DFT results

HSE06 hybrid DFT gives Ag2CdSnSe4 in Ama2, no. 40 a density of states within about 0.4 eV of the Fermi level of 0.205 states/eV per atom.
BEEF-vdW gives C8H6N2O2Te4 in P-1, no. 2 (at 1.5 GPa) a density of states within about 0.4 eV of the Fermi level of 0.090 states/eV per atom.
HSE06+BSE gives Sr3Al3Si2SbO14 in P321 a binding energy of the lowest direct exciton of 1.062 eV, an energy of the lowest bright exciton of 5.006 eV and a refractive index at 589 nm with excitons of 1.792.
EAM (force field) gives TiNiCo2 in P4/mmm (at 7.5 GPa) a volume of 11.9 Å³/atom.
BEEF-vdW predicts that Rh3CuZn4 in Cmcm (remark: doubtful: it includes the strain energy of another functional's geometry) has a formation energy of -0.36 eV/atom.
r2SCAN meta-GGA gives Sr2FeMoO6 in P4/mmm (P4/mmm order with 67% unlike pairs) (remark: doubtful) a density of states within about 0.4 eV of the Fermi level of 0.197 states/eV per atom, a spin polarisation near the Fermi level of -64.69 %, a largest spin moment on one atom of 4.011 μB and an energy relative to the Fm-3m order of 38.57 meV/atom.
Experimentally, unstrained C16H10HgN4S4 (C2) has a volume of 12.51 Å³/atom (105 K, diffraction). PET-OMAD-S+D3(BJ) (machine-learned potential) predicts that C16H10HgN4S4 in C2, no. 5 (-1.6% biaxial strain in the (001) plane) has a volume of 11.2 Å³/atom.
r2SCAN meta-GGA gives Ac2SeTeBr2 in P-3m1, no. 164 a formation energy of -2.03 eV/atom.
r²SCAN+D3(BJ) predicts that C14N2H6TeSe in P1, no. 1 has a volume of 12.1 Å³/atom.
PET-MAD-S 1.6 (machine-learned potential) gives Pb4CdTe5 in P-6m2, no. 187 a formation energy of -0.36 eV/atom.
DFT-LDA gives Ti3Ga3Al2 in Pmmm a formation energy of -0.49 eV/atom.
PET-OMAD-S+D3(BJ) (machine-learned potential) gives ordered ZrNBr0.5I0.5 in Pmm2, no. 25 a shear modulus (Hill average) of 31.80 GPa, a Young's modulus (Hill average) of 78.46 GPa and a Poisson's ratio (Hill average) of 0.234.
QSGW predicts that Ca2ScTaO6 in Fm-3m has a calculated band gap of 6.30 eV.
DFT (PBEsol) predicts that PbMgSn2S4 in Cmmm, no. 65 (on the lattice of PbMgSn2Se4) has a bulk modulus of 38 GPa.
PET-OMat-S (machine-learned potential) predicts that Ti6RuTeSe in P-6, no. 174 has a volume of 17.1 Å³/atom.
HSE06 hybrid DFT gives NiFe3O6 in Cmmm, no. 65 (remark: not the ground state) a magnetic moment of 0.80 μB/atom.
HSE06+BSE predicts that Ba2La2O5 in P21/c, no. 14 (remark: doubtful) has a binding energy of the lowest direct exciton of 0.706 eV.
PBEsol+DMFT gives NbRu4Co3 in Cmm2, no. 35 (at 1.5 GPa) a largest lasting moment of a d shell in the paramagnet of 0.340 μB, a largest instantaneous moment of a d shell of 1.719 μB and a mass enhancement of the quasiparticles of 1.438.
DFT (PBEsol) gives Al2Ga4SbPAs4 in Cm a bulk modulus of 68 GPa.
HSE06 hybrid DFT gives Sr2CoZnO2S2 in P3m1 a volume of 19.2 Å³/atom.
TM gives WPd9Au2 in I4/mmm, no. 139 (remark: doubtful) a density of states within about 0.4 eV of the Fermi level of 0.900 states/eV per atom.
r2SCAN meta-GGA gives AuAg in Pm-3m, no. 221 a density of states within about 0.2 eV of the Fermi level of 0.268 states/eV per atom, a mean Fermi velocity of 13.50 10⁵ m/s and an energy relative to the P21/m structure of 41.39 meV/atom.
When unstrained AgGaO2 (Pna21) is measured, the band gap is 2.2 eV (powder). HSEsol predicts that AgGaO2 in Pna21, no. 33 (+5.4% shear strain between [001] and [010]) has a calculated smallest direct gap of 1.791 eV and a median energy of the optical transitions of 8.653 eV.
HSE06 hybrid DFT predicts that Pb2SnS2Te in P-3m1, no. 164 (remark: doubtful: it includes the strain energy of another functional's geometry) has a formation energy of -0.42 eV/atom.
AM05 predicts that ScPtAu2 in P4/mmm, no. 123 (remark: doubtful: it includes the strain energy of another functional's geometry) has a formation energy of -0.64 eV/atom.
DFT (PBEsol) predicts that NaScTe2 in R-3m, no. 166 (remark: without LO-TO splitting) has a highest zone-center phonon of 244 cm-1.
DFT-LDA predicts that Pd6Si in P4/mmm, no. 123 (at 6 GPa) has a density of states within about 0.2 eV of the Fermi level of 0.578 states/eV per atom.
SevenNet-l3i5 (machine-learned potential) gives VNiSi in Pnma, no. 62 a formation energy of -0.60 eV/atom.
r²SCAN+SOC predicts that Pb3Sn3S4Se2 in P3m1, no. 156 (-3% uniaxial strain along [11-20]) (remark: doubtful: the cells may differ in a second way, such as a distortion that only some of them made, so their differences needn't come from the stated change) has a volume of 26.7 Å³/atom.
PET-OMAD-S (machine-learned potential) predicts that ordered In0.25Al0.75Sb0.625As0.375 in P3m1, no. 156 (-0.5% biaxial strain in the (0001) plane) has an energy relative to the unstrained cell of 0.485 meV/atom and a mean in-plane stress, positive in tension of -0.557 GPa.
MACE-MPA-0 (machine-learned potential) predicts that Li4CdN2 in C2/m, no. 12 has a bulk modulus of 62 GPa.
MACE-MPA-0 (machine-learned potential) predicts that YLuSi2O7 in C2, no. 5 has a shear modulus (Hill average) of 63.67 GPa, a Young's modulus (Hill average) of 166.1 GPa, a Poisson's ratio (Hill average) of 0.305, a longitudinal speed of sound in a polycrystal of 6.737 km/s, a transverse speed of sound in a polycrystal of 3.571 km/s and an elastic Debye temperature of 504.5 K.